formula, symmetry, system, functional, calculated Eg^dir [eV], lab value
cubic GaP, -, under an applied pressure of 4 GPa, DFT (PBE), 1.860, "GaP (zincblende, F-43m) at ambient pressure: smallest direct gap = 2.78 eV (300 K, at zone centre)"
cubic CsAu, #221, "under biaxial strain of +1% in the (001) plane, other dimensions fixed", hybrid DFT (HSE06), 1.584, -
hexagonal BN, #187, -4.5% biaxial strain parallel to (0001), HSE03, 5.960, "BN (hexagonal (layered), P63/mmc): smallest direct gap = 6.42 eV (film, 300 K, photocurrent excitation spectroscopy)"
rock-salt CaS, Fm-3m, -, GW (G0W0 from LDA), 5.002, "smallest direct gap = 5.34 eV (NaCl structure, 2 K, at X)"
CuAu-ordered GaAlAs2, P-4m2, +1.6% uniaxial strain along [001], AM05, 0.978, -
ScInN2, P4/mmm, +2.4% shear strain between [001] and [110], GW (G0W0 from PBE), 1.424, -
hexagonal InGaO3, P63/mmc, "+1.6% uniaxial strain along [0001], other dimensions held", HSE06@PBE, 3.222, "unstrained InGaO3 (β-Ga2O3 type, C2/m): band gap = 3.3 eV (approximate)"
tetragonal MgZnO₂, #115, +1% biaxial strain parallel to (100), PBE0@PBE, 4.388, "MgZnO2 (alloy, P63mc): band gap = 4.5 eV (film)"
hexagonal LaYO₃, #187, -, DFT (r2SCAN), 2.573, -
Cs2NaBiCl6, Fm-3m, -, PBE0@PBE, 5.595, -
rhombohedral MoSeTe, #160, -, DFT-LDA, 1.338, -
antifluorite Li₂Te, #225, uniaxially strained by +2.4% along [111], hybrid DFT (HSE06), 3.847, -
zinc-blende BAs, -, -1.2% biaxial strain parallel to (111), PBE+D2, 3.113, "unstrained BAs (F-43m): smallest direct gap = 4.12 eV (298 K, ellipsometry)"
B1 CaO, -, under an applied pressure of 20 GPa, PBE0, 6.751, "CaO (NaCl structure, Fm-3m) at ambient pressure: smallest direct gap = 6.88 eV (2 K, at X)"
tetragonal SrAgTeF, #129, fixed BaAgTeF cell, HSE06@PBE, 2.014, -
hexagonal KZnP, #194, -, hybrid DFT (HSE06), 1.741, -